Calculated properties

[r2SCAN+rVV10] anti-Ruddlesden-Popper Ca4Sb2O, on the lattice of Ca4Bi2O: K_0 = 48 GPa
[PBEsol] hexagonal zirconium nitride (P6_3/mmc), +1.5% uniaxial strain along [11-20], other dimensions held (remark: doubtful): average v_F = 4.707 10⁵ m/s
[PBE] tetragonal lithium iron arsenide (P4/nmm), on the lattice of MnFeAs: net magnetization = 0.00 Bohr magnetons per atom
[PET-OMat-S (machine-learned potential)] rhombohedral aluminium fluoride: V/N = 11.6 Å3/atom [lab value: volume = 10.90 Å³/atom (diffraction)]
[MACE-MPA-0 (machine-learned potential)] RbCuTiN2 (P-4m2) (remark: without LO-TO splitting): highest Γ-point phonon frequency = 472 cm⁻¹
[PBEsol] Ba2TiNbO6 (Fm-3m): computed band gap = 0.00 eV
[PW91] trigonal NbWMo (P3m1), at 6 GPa: DOS near E_F (about ±0.2 eV) = 0.494 states/eV per atom, average v_F = 7.913 10⁵ m/s
[PBE] orthorhombic Pb2HfTiO6 (Amm2): formation enthalpy = -2.45 eV atom⁻¹
[PBE] thortveitite-type cadmium pyrovanadate: isotropic shear modulus μ (Hill approximation) = 26.31 GPa, VRH-averaged elastic modulus E = 71.32 GPa, Poisson's ratio from the Hill-averaged bulk and shear moduli = 0.355, isotropic aggregate V_P = 5.091 km/s, transverse wave speed c_T in a polycrystalline solid = 2.412 km/s
[PET-OMAD-S (machine-learned potential)] B2 MgAg (Pm-3m), +3% biaxial strain in the (001) plane: lowest zone-center optical phonon frequency (negative if imaginary) = 196.4 cm⁻¹
[MACE-MPA-0 (machine-learned potential)] tetragonal HfZrGeSiSe8 (I-4): formation enthalpy = -0.65 eV atom⁻¹
[LDA] trigonal In5GaP6 (P3m1): directionally averaged hole effective mass (harmonic mean) = 0.157 m_e